According to AM05, MnAu<sub>2</sub> in I4/mmm (+1.5% biaxial strain in the (001) plane) has a density of states within about 0.2 eV of the Fermi energy of 0.334 states/eV per atom, a Fermi velocity averaged over the Fermi surface of 7.639 10⁵ m/s, a spin polarization P close to the Fermi level of -5.97 %, a maximum local spin moment of 3.760 μ_B, a strain energy of 2.937 meV per atom and a mean in-plane stress σ<sub>∥</sub> (positive = tensile) of 2.185 GPa. As measured, unstrained MnAu2 (I4/mmm) has an ordered moment of 3.5 μB (for Mn).

At the GGA-PBE level, Zr2VN3 in Immm shows a density of states within about 0.2 eV of the Fermi energy of 0.449 states/eV per atom, a spin polarization P close to the Fermi level of 27.44 % and a maximum local spin moment of 1.476 μ_B.